Simulation summary

[DFT-PBEsol] perovskite-type Rh3NdB: largest atomic spin magnetic moment = 2.767 μ_B
[DFT (LDA)] Li2MnGeSe4 [I-42m]: largest atomic spin magnetic moment = 4.147 μ_B
[DFT-PBEsol] ZnCo2Sc3 [P4/mmm] (remark: doubtful): largest atomic spin magnetic moment = 0.303 μ_B
[optB88-vdW] RuLaBa2O6 [P-1]: largest atomic spin magnetic moment = 1.863 μ_B; vs experimental value: ordered moment = 1.96 μB (powder, for Ru, neutron diffraction)